## trigonal Sn₂CuPt (P3̄m1), ε_biax = +0.8% in the (0001) plane
GGA-PBEsol results
V/N: 19.4 A^3/atom

## tetragonal lead(II) titanate, ε_biax = -2.4% in the (001) plane
GGA-PBE results
remark: doubtful: it relaxed to a cell whose proportions differ from the given one's by over 8%
V/N: 14.0 A^3/atom
observed: unstrained PbTiO3 (P4mm): volume 12.62 Å³/atom (298 K, diffraction)

## monoclinic Ag₈YK (C2/m), ε_biax = -4.5% in the (001) plane
GGA-PBE results
V/N: 22.7 A^3/atom

## rhombohedral GeHfCSn (R3m)
PET-OMAD-S (machine-learned potential) results
V/N: 19.2 A^3/atom

## Ru2Co3AgAl6 (P-3m1)
GGA-PBE results
V/N: 13.1 A^3/atom

## monoclinic MnCd₄O₅ (C2/m)
PBE+U results
V/N: 13.2 A^3/atom

## rhombohedral SnSi₃ (R3m), +3% uniaxial deformation along [0001]
GGA-PBEsol results
V/N: 23.7 A^3/atom

## tetragonal In₅P₃Bi₂ (I4̄m2)
SevenNet-0 (machine-learned potential) results
remark: doubtful: it relaxed to a cell whose proportions differ from the given one's by over 8%
V/N: 31.6 A^3/atom

## tetragonal potassium metaniobate (P4mm)
TPSS results
V/N: 13.4 A^3/atom
observed: volume 12.98 Å³/atom (diffraction)

## trigonal ZnHgSSe (P3m1), ε_biax = -0.8% in the (0001) plane
Stillinger-Weber (force field) results
V/N: 23.7 A^3/atom

## cubic NaK₂AsCl₆ (Fm3̄m), 2 GPa
GGA-PBEsol results
V/N: 25.1 A^3/atom

## α-titanium, ε_biax = -0.8% in the (0001) plane
GFN1-xTB (tight binding) results
V/N: 18.1 A^3/atom
observed: unstrained Ti (P63/mmc): volume 17.64 Å³/atom (diffraction)

## ScAlN2 (R-3m)
PET-OMat-S (machine-learned potential) results
V/N: 10.0 A^3/atom

## rhombohedral Al₃Ga₄InSb₈ (R3m), ε_biax = +1.2% in the (101̄0) plane
PET-MAD-S 1.6 (machine-learned potential) results
V/N: 30.4 A^3/atom

## In2AlAs2Sb (Imm2)
GGA-PBE results
V/N: 29.9 A^3/atom

## Co7GeSi (P3m1)
GGA-PBE results
V/N: 11.1 A^3/atom

## monoclinic ZnCdMg₂O₄ (Pm)
GGA-PBEsol results
V/N: 12.9 A^3/atom

## trigonal AlBN₂ (P3m1)
WC results
V/N: 8.2 A^3/atom

## tetragonal TiHfPb₂O₆ (P4/mmm)
MACE-MPA-0 (machine-learned potential) results
V/N: 13.5 A^3/atom

## orthorhombic Fe₄Li₄PAs₃ (Amm2)
GGA-PBEsol results
V/N: 13.8 A^3/atom

## wurtzite gallium mononitride (P6₃mc)
LDA results
V/N: 11.2 A^3/atom
observed: volume 11.52 Å³/atom (diffraction)

## Zn4ZrSb2As2 (P4/mmm), +3% biaxial strain in the (001) plane
GGA-PBEsol results
V/N: 22.8 A^3/atom

## rhombohedral MoZrCSi (R3m)
r²SCAN results
V/N: 14.5 A^3/atom

## tetragonal Al₅NiCo₄ (P4/m)
GGA-PBEsol results
remark: doubtful
V/N: 11.4 A^3/atom

## orthorhombic PtIrSi₂ (Pmn2₁)
PET-OMAD-S (machine-learned potential) results
V/N: 14.4 A^3/atom

## trigonal CdMgS₂ (P3m1)
GGA-PBE results
V/N: 24.6 A^3/atom

## orthorhombic Ti₃Sr₂BaO₉ (Cmmm), ε_biax = +2% in the (001) plane
rigid-ion Morse (force field) results
V/N: 12.6 A^3/atom

## Si3P4 (P63/m), at 2 GPa
RPBE results
V/N: 21.5 A^3/atom

## monoclinic Co₂GeSi (P2₁/m)
PET-OMat-S (machine-learned potential) results
V/N: 12.5 A^3/atom

## orthorhombic Zn₂CdTe₃ (Imm2)
GGA-PBE results
V/N: 31.7 A^3/atom

## AlInGa2O6 (Cm)
GGA-PBEsol results
V/N: 11.0 A^3/atom

## rhombohedral Ti₃NiCu₂S₈ (R3̄m), ε_biax = +0.8% in the (0001) plane
GGA-PBE results
V/N: 17.8 A^3/atom